Computed values

Formula, Symmetry, System, Theory, Remark, Result, experiment
GaScYN3, "Imm2, #44", -, GLLB-SC, -, orientationally averaged effective hole mass (harmonic average) 0.544 m_e, -
AgLiH2, "Pmn21, #31", -, GGA-PBE, -, volume per atom 10.6 Å3/atom, -
ordered Sn0.5Si0.5O2, "F-43m, #216", -, PBEsol+U, without LO-TO splitting, highest phonon wavenumber at q = 0 (without LO–TO splitting) 1080 cm⁻¹, -
Mg6InSn, P4/mmm, -, GGA-PBE, -, ΔHf -0.11 eV/atom, -
Al3GaO6, Cm, -, PBE+D3(BJ), -, orientationally averaged effective hole mass (harmonic average) 3.692 m_e, -
NiMn3F8, "P2/m, #10", -, PBE+U, -, maximum atom-resolved spin moment 4.660 μB, -
TiSi, "Cmmm, #65", -, LAK, -, volume per atom 14.7 Å3/atom, -
MgHgPtGd, "F-43m, #216", pressure: 4.5 GPa, PBEsol+U, -, density of electronic states g(E) within roughly 0.2 eV on either side of the Fermi level 0.556 states/eV per atom; spin polarization near the Fermi level 0.49 %; maximum atom-resolved spin moment 6.926 μB, -
AuCuAl2O4, P-6m2, at 9 GPa, GGA-PBE, -, calculated band gap Eg 1.12 eV, -
ThIr2, Fd-3m, -, MACE-MPA-0 (machine-learned potential), -, ΔHf -0.82 eV/atom, formation enthalpy = -234 kJ/mol (high-temperature direct synthesis calorimetry)
alpha2-AlTi3, -, -, GGA-PBEsol, -, unit-cell parameter a 5.688 Å; lattice parameter c 4.607 Å; crystal density 4.389 g/cm³; ⟨dNN⟩ 2.798 Å, "a = 5.77, c = 4.62 Å (DO19), density = 4.2 g/cm³"
VTaNbC3, P3m1, -, SevenNet-l3i5 (machine-learned potential), -, ΔHf -0.52 eV/atom, -
GaB3As3Sb, Pmm2, -, GGA-PBEsol, -, calculated minimum vertical band gap 0.268 eV, -
LaB6, Pm-3m, -, MACE-MPA-0 (machine-learned potential), -, lowest zone-centre optic mode frequency (negative when imaginary) 161.4 cm⁻¹, -
ordered In0.5Al0.25Ga0.25As, "Pm, #6", -, GGA-PBE, -, volume per atom 26.5 Å3/atom, -
Mn2NCl, "P3m1, #156", "(0001) plane strained biaxially by +2.4%, remaining dimensions unchanged", GGA-PBE, -, density of electronic states g(E) within roughly 0.2 eV on either side of the Fermi level 0.594 states/eV per atom; mean magnitude of the group velocity on the Fermi surface 1.765 10⁵ m/s; spin polarization near the Fermi level 21.59 %; maximum atom-resolved spin moment 3.301 μB; E_strain 15.60 meV/atom; average in-plane stress (tensile positive) 7.560 GPa, -
SiO2, "Ima2, #46", uniaxially strained by +1.5% along [100], PET-MAD-S 1.6 (machine-learned potential), -, volume per atom 17.8 Å3/atom, unstrained SiO2 (P3221): volume = 12.55 Å³/atom (diffraction)
PtS2, -, 2D sheet, WC, -, calculated band gap Eg 1.79 eV, -
ordered Si0.5Ge0.5, "Pmm2, #25", +2.4% equibiaxial strain in (001), GGA-PBE, without LO-TO splitting, highest phonon wavenumber at q = 0 (without LO–TO splitting) 440 cm⁻¹, "Si0.5Ge0.5 (diamond-type random alloy, Fd-3m): highest zone-centre phonon = 490 cm⁻¹ (film, 300 K, Raman scattering)"
Ta3Zn2NaO10, "P4/mmm, #123", -, GGA-PBE, -, ΔHf -2.08 eV/atom, -
hexagonal PbPt, -, -, r²SCAN, -, density of electronic states g(E) within roughly 0.2 eV on either side of the Fermi level 0.461 states/eV per atom; mean magnitude of the group velocity on the Fermi surface 8.461 10⁵ m/s, -
Ga2NSb, P-4m2, -, r²SCAN, -, mean magnitude of the group velocity on the Fermi surface 6.189 10⁵ m/s, -
BaAlGa, P-6m2, -, PBEsol+D3(BJ), -, compression modulus 43 GPa, -
PbCdSe2, Cm, -, MS2, doubtful: it includes the strain energy of another functional's geometry, ΔHf -0.49 eV/atom, -